DFT results

Task: estimate the r2SCAN result for the (101) surface of Ti6CSb2 (Fm-3m) (4.8 Å film).
Answer: calculated electronic band gap 0.00 eV

Measurements on Fe3Al (ordered bcc, Fm-3m) find an ordered moment of 2.14 μB (for Fe, Fe site with eight Fe neighbours).
Q: What does HSE06 give for Fe3Al (I4/mmm) (remark: doubtful: the cells may be in different spin or electronic states, so their differences needn't come from the stated change)?
A: The D(E) averaged from about 0.4 eV below to about 0.4 eV above EF is 0.412 states/eV per atom, the spin polarisation in the vicinity of the Fermi level is -40.49 % and the max. atomic spin moment ms is 2.904 Bohr magnetons.

Task: estimate the LDA+U result for a (10-10)-oriented trigonal CdCo2F6 surface (P-31m) (d_slab = 9.0 Å) (remark: doubtful: it includes the strain energy of another functional's geometry).
Answer: surface energy 1.15 J m⁻²

Task: estimate the HSE12s result for a Te_Se center (site 1 of 3) in rhombohedral Zn7S4Se3 (R3m) (1 of 9 replaced).
Answer: calculated largest spacing between adjacent energy levels near the Fermi level 2.397 eV and calculated energy gap between occupied and unoccupied states 2.397 eV

Task: estimate the r2SCAN result for TiNbAl6 (P4/mmm).
Answer: D(E) averaged from about 0.4 eV below to about 0.4 eV above EF 0.529 states/eV per atom and ΔE_mix vs. Pm-3m TiAl3 and Pm-3m NbAl3 0.724 meV atom⁻¹

Q: What does WC give for a (11-20)-oriented rhombohedral Mg2Zn3Se4Te surface (R3m) (d_slab = 8.2 Å)?
A: The calculated smallest valence-to-conduction band gap at the same k-point is 2.209 eV.

Task: estimate the HSE06 result for LiPoO2Br (P21/m).
Answer: calculated smallest valence-to-conduction band gap at the same k-point 4.468 eV

Q: What does vdW-DF2 give for a La_i⁰ center in triclinic LaAu10Ag2 (P-1) (26-atom supercell, referenced to the pure elements) (remark: doubtful: it includes the strain energy of another functional's geometry)?
A: The defect formation energy is 4.76 eV.

Q: What does r2SCAN0 give for a V_Y⁰ center in monoclinic K2YScTe4 (P2/m) (supercell size: 32 atoms)?
A: The calculated energy gap between occupied and unoccupied states is 0.000 eV and the max. atomic spin moment ms is 0.124 Bohr magnetons.

Q: What does SevenNet-l3i5 (machine-learned potential) give for monoclinic Fe2Co4PdPt5 (Cm)?
A: The max. Γ phonon freq. (computed cell) is 359.0 cm-1.

Q: What does HSE06 give for a (10-10)-oriented hexagonal Mg3Pd2Ag3 surface (P-62m) (d_slab = 6.3 Å) (remark: doubtful: it includes the strain energy of another functional's geometry)?
A: The surface energy is 1.22 J m⁻².

Task: estimate the HSE06 result for a (100)-oriented tetragonal LaRhGa surface (P4/nmm) (d_slab = 8.6 Å).
Answer: calculated electronic band gap 0.00 eV

Task: estimate the LDA result for an In_Pb center in triclinic Tl2Pb2Se3 (P-1) (1 of 8 replaced) (remark: doubtful: it includes the strain energy of another functional's geometry).
Answer: substitutional energy 0.41 eV

Task: estimate the r2SCAN result for a (10-10)-oriented hexagonal MgLaAg2 surface (P63/mmc) (d_slab = 12.5 Å).
Answer: D(E) averaged from about 0.2 eV below to about 0.2 eV above EF 0.831 states/eV per atom

Q: What does LDA+U give for Co substituting for W in wolframite-type MgWO4 (P2/c) (25% Co)?
A: The total magnetization of the cell is 3 Bohr magnetons and the max. atomic spin moment ms is 1.325 Bohr magnetons.

Q: What does optB86b-vdW give for orthorhombic Cd2HgSe2Te (Imm2) (remark: doubtful: it includes the strain energy of another functional's geometry)?
A: The E_form is -0.36 eV atom⁻¹.

Task: estimate the HSE06 result for a (010)-oriented monoclinic Cd4SSe3 surface (C2/m) (d_slab = 7.9 Å).
Answer: calculated electronic band gap 0.90 eV

Task: estimate the PBEsol result for a V_Pt⁰ center (13-fold site) in hexagonal SrPt4B (P6/mmm) (supercell size: 36 atoms).
Answer: D(E) averaged from about 0.4 eV below to about 0.4 eV above EF 0.477 states/eV per atom

Q: What does r2SCAN+D3(BJ) give for a (110)-oriented orthorhombic Y2ScInN4 surface (Pmm2) (d_slab = 8.4 Å)?
A: The ionization potential is 3.35 eV.

Q: What does HSE03 give for tetragonal Sc8Ta (I4/mmm)?
A: The D(E) averaged from about 0.2 eV below to about 0.2 eV above EF is 1.036 states/eV per atom.

Task: estimate the HSE06 result for a (11-20)-oriented rhombohedral CrZrCN surface (R3m) (d_slab = 7.9 Å) (remark: not the ground state).
Answer: net spin moment 0.36 μ_B/atom

Q: What does r2SCAN+SOC give for a (10-10)-oriented rhombohedral SrAu2Cu surface (R-3m) (d_slab = 3.8 Å) (remark: doubtful)?
A: The D(E) averaged from about 0.2 eV below to about 0.2 eV above EF is 0.573 states/eV per atom.

Task: estimate the r2SCAN+rVV10 result for monoclinic Sb8Se3 (C2/m).
Answer: a-axis lattice constant 7.283 angstrom, cell parameter along the b axis 4.222 angstrom, c-axis length 21.11 angstrom, density ρ 6.237 g/cm3, average nearest-neighbor distance 2.884 angstrom and average distance from Se to its 3 nearest neighbors 2.895 angstrom

Q: What does mBJ give for trigonal Sc3CuAg2Se6 (P-31m)?
A: The harmonic mean of the directional hole effective masses is 0.413 m_0.

Task: estimate the BEEF-vdW result for a V_Ti⁰ center (site 2 of 3) in rhombohedral Ti5Ga2N3 (R-3m) (supercell size: 40 atoms).
Answer: D(E) averaged from about 0.4 eV below to about 0.4 eV above EF 0.464 states/eV per atom

Task: estimate the HSE06 result for orthorhombic Ti2Sb2TeSe (Imm2).
Answer: calculated electronic band gap 0.00 eV

Task: estimate the r2SCAN+rVV10 result for a (100)-oriented tetragonal NiCu2Al surface (I-4m2) (d_slab = 5.4 Å) (remark: doubtful).
Answer: D(E) averaged from about 0.2 eV below to about 0.2 eV above EF 0.480 states/eV per atom

Q: What does HSE06 give for a Sn_Ga center in rhombohedral HfZn3Ga3 (R-3m) (1 of 12 replaced)?
A: The substitutional energy is 0.34 eV.

As measured, undoped CdSiP2 (I-42d) has a band gap of 2.2 eV.
Q: What does SCAN+rVV10 give for a Pd_Cd center in tetragonal cadmium silicon diphosphide (CdSiP2) (I-42d) (1 of 10 replaced) (remark: doubtful)?
A: The calculated largest spacing between adjacent energy levels near the Fermi level is 0.716 eV.

Task: estimate the LDA result for Pb substituting for Au in Au3Cu (Pm-3m) (1 in 24).
Answer: D(E) averaged from about 0.4 eV below to about 0.4 eV above EF 0.319 states/eV per atom

Q: What does BLYP give for monoclinic CaYCuTe3 (P21/m)?
A: The electron band mass is 0.39 m_0.

Task: estimate the r2SCAN+D3(BJ)-ATM result for an O_Cl center (site 1 of 2) in monoclinic Rb2VF2Cl4 (C2/m) (1 of 16 replaced) (remark: doubtful: it includes the strain energy of another functional's geometry).
Answer: substitutional energy -0.30 eV